C9H20Br5N (I-4): calculated and measured properties

Volume. Calculations give 11.39 Å³/atom with r²SCAN+rVV10. Measurements give 11.64 Å³/atom (123 K, diffraction).